Ge-III by r2SCAN -> V/N 21 Å3/atom [experiment: volume = 20.45 Å³/atom (diffraction)]
In4PbS3 (I4/mmm) by PET-MAD-S 1.6 (machine-learned potential) -> C11 102.4 GPa, C12 24.30 GPa, C13 28.70 GPa, C33 121.6 GPa, C44 -15.77 GPa
Ge1 Mn2 Se4 (Cmmm) by PBEsol (remark: not the ground state) -> total magnetic moment per atom 0.0 μB/atom
Ge1 Mg1 Se4 Zn1 (I-4) by r2SCAN -> C33 54.16 GPa, C44 29.86 GPa, ω_max(Γ) of the simulation cell 298.2 cm^-1, Poisson's ratio (Hill) 0.262, polycrystalline longitudinal elastic wave velocity vl 3.863 km/s, polycrystalline transverse sound velocity 2.193 km/s